{"compound": "KTlPb2Br6", "space_group": "R3, no. 146", "method": "SOGGA", "single-crystal elastic constant C13 [GPa]": 17.69, "single-crystal elastic constant C33 [GPa]": 19.92, "single-crystal elastic constant C44 [GPa]": 7.04, "Poisson's ratio (Voigt–Reuss–Hill average)": 0.393, "isotropic aggregate VP [km s⁻¹]": 2.280, "transverse acoustic velocity vT in polycrystalline form [km s⁻¹]": 0.956}
{"compound": "Fe4ZrSi3", "space_group": "P4/mmm, no. 123", "method": "HSE06", "remark": "doubtful", "calculated bandgap energy [eV]": 0.62}
{"compound": "Ga2Al2P3Sb", "space_group": "R3m, no. 160", "system": "+6.75% shear, axes [0001] and [1-100]", "method": "HSE06", "average nearest-neighbor distance [angstrom]": 2.394, "shortest bond length from Al to its first coordination sphere [angstrom]": 2.369, "distance from Al to its farthest first-shell neighbor [angstrom]": 2.563}
{"compound": "Al4BiAsSb2", "space_group": "R3m, no. 160", "method": "rev-vdW-DF2", "enthalpy of formation [eV per atom]": -0.16}
{"compound": "KAgTe", "space_group": "P4/nmm", "method": "PBEsol", "remark": "without LO-TO splitting", "highest phonon wavenumber at q = 0 (without LO–TO splitting) [1/cm]": 134}
{"compound": "LaMg2Ag4", "space_group": "I4/mmm, no. 139", "method": "PBEsol", "atomic volume [Å³ per atom]": 20.2}
{"compound": "beta-cristobalite-type GeO2", "space_group": "I-42d, no. 122", "system": "+3% isotropic strain within the (001) plane", "method": "DD-RSH-CAM", "calculated bandgap energy [eV]": 8.42, "experiment": "unstrained GeO2 (rutile, P42/mnm): band gap = 4.68 eV (10 K, optical absorption)"}
{"compound": "MoNbCSn", "space_group": "P-3m1, no. 164", "method": "PBEsol", "atomic volume [Å³ per atom]": 15.0}
{"compound": "LaZnAl", "space_group": "Ima2, no. 46", "method": "r2SCAN+rVV10", "remark": "doubtful: it includes the strain energy of another functional's geometry", "enthalpy of formation [eV per atom]": -0.47}
{"compound": "Sc4YN5", "space_group": "I4/m", "method": "LC-ωPBE", "calculated bandgap energy [eV]": 5.58}
{"compound": "ScClBr2", "space_group": "C2/m, no. 12", "method": "PET-MAD-S 1.6+D3(BJ) (machine-learned potential)", "bulk modulus B0 [GPa]": 14}
{"compound": "GaAl2BP4", "space_group": "P3m1", "system": "+1% biaxial strain in the (0001) plane", "method": "GFN1-xTB (tight binding)", "atomic volume [Å³ per atom]": 19.7}
{"compound": "Ta5NbN6", "space_group": "P-62m, no. 189", "method": "LDA", "mean density of states in a window of roughly ±0.4 eV centred on EF [states/eV per atom]": 0.190}
{"compound": "Hf5Cr", "space_group": "P4/mmm, no. 123", "method": "PBEsol", "net magnetization [Bohr magnetons per atom]": 0.19}
{"compound": "ordered PtS0.5Se1.5", "space_group": "Cm, no. 8", "system": "pressurized to 6 GPa", "method": "rVV10", "remark": "without LO-TO splitting", "highest phonon wavenumber at q = 0 (without LO–TO splitting) [1/cm]": 298}
{"compound": "MgCd4Te5", "space_group": "I-4m2", "method": "PBEsol", "electron effective mass [m_0]": 0.08}
{"compound": "MgHgPb2P4", "space_group": "I-4", "method": "PBEsol", "enthalpy of formation [eV per atom]": 0.06}
{"compound": "RuPt3Ni2", "space_group": "P3m1, no. 156", "system": "cell parameters taken from RuCo3Ni2", "method": "PBEsol", "remark": "without LO-TO splitting", "highest phonon wavenumber at q = 0 (without LO–TO splitting) [1/cm]": 436}
{"compound": "Y2HfTi3Ir4", "space_group": "C222", "system": "+1.6% uniaxial strain along [100], other dimensions held", "method": "PET-OMAD-S (machine-learned potential)", "strain energy Es [meV per atom]": 3.103, "uniaxial stress σ (positive in tension) [GPa]": 3.212}
{"compound": "RuB", "space_group": "P-6m2, no. 187", "system": "+2% isotropic strain within the (10-10) plane", "method": "SG4", "mean density of states in a window of roughly ±0.2 eV centred on EF [states/eV per atom]": 0.274, "average vF [10⁵ m/s]": 6.579, "strain energy Es [meV per atom]": 16.88, "avg. in-plane stress (+ = tension) [GPa]": 13.34}
{"compound": "BiPS", "space_group": "P1, no. 1", "method": "rVV10", "remark": "doubtful: the cells may differ in a second way, such as a distortion that only some of them made, so their differences needn't come from the stated change", "highest zone-center phonon frequency of the computed cell [1/cm]": 422.1}
{"compound": "Y2B2O4SeS", "space_group": "Cm, no. 8", "method": "PBEsol", "remark": "doubtful", "directional harmonic mean hole mass ⟨1/mh*⟩⁻¹ [m_0]": 0.759}
{"compound": "BaAgSn3", "space_group": "I4mm, no. 107", "method": "TM", "mean density of states in a window of roughly ±0.2 eV centred on EF [states/eV per atom]": 0.252}
{"compound": "TiSi5C6", "space_group": "P3m1", "method": "vdW-DF-cx", "remark": "doubtful: it includes the strain energy of another functional's geometry", "enthalpy of formation [eV per atom]": -0.22}
{"compound": "Mg2ZrSO3", "space_group": "Cm, no. 8", "method": "PBEsol", "electron effective mass [m_0]": 0.57}
{"compound": "LiNbOsSi", "space_group": "F-43m, no. 216", "method": "r2SCAN", "electron effective mass [m_0]": 0.30}
{"compound": "Ac2SH4", "space_group": "R-3m, no. 166", "method": "HSE06", "remark": "doubtful: it includes the strain energy of another functional's geometry", "enthalpy of formation [eV per atom]": -1.14}
{"compound": "BaB2ZrO6", "space_group": "R-3, no. 148", "method": "r2SCAN", "lowest Γ-point phonon frequency excluding acoustic modes (imaginary reported as negative) [1/cm]": 74.95}
{"compound": "Cs2HgSiSe4", "space_group": "I-4, no. 82", "system": "cell parameters taken from Cs2HgGeSe4", "method": "HSE06", "calculated smallest valence-to-conduction band gap at the same k-point [eV]": 2.331}
{"compound": "Cd3ZnSe3Te", "space_group": "Pm, no. 6", "system": "-2.4% isotropic strain within the (010) plane", "method": "HSE06", "atomic volume [Å³ per atom]": 28.3}
{"compound": "TiPd2Sn", "space_group": "I4/mmm, no. 139", "method": "HISS", "mean density of states in a window of roughly ±0.2 eV centred on EF [states/eV per atom]": 0.337, "average vF [10⁵ m/s]": 3.860}
{"compound": "PbSe2", "space_group": "I4/mcm, no. 140", "system": "+1.5% biaxial strain in (001), no Poisson relaxation", "method": "GFN1-xTB (tight binding)", "remark": "without LO-TO splitting", "highest phonon wavenumber at q = 0 (without LO–TO splitting) [1/cm]": 294}